Simulation summary

VMn2Co6Pd3 in R-3m by DFT (PBE) → volume 12 Å^3/atom
rock-salt CV, +1.6% biaxial strain in the (001) plane by RPBE → volume 9 Å^3/atom [experiment: unstrained CV (Fm-3m): volume 9.14 Å³/atom (diffraction)]
ScGaN2 in P4/mmm by DFT (PBE) → volume 11 Å^3/atom
CdMg2O4Zn in P4mm, no. 99 by DFT (PBEsol) → volume 11 Å^3/atom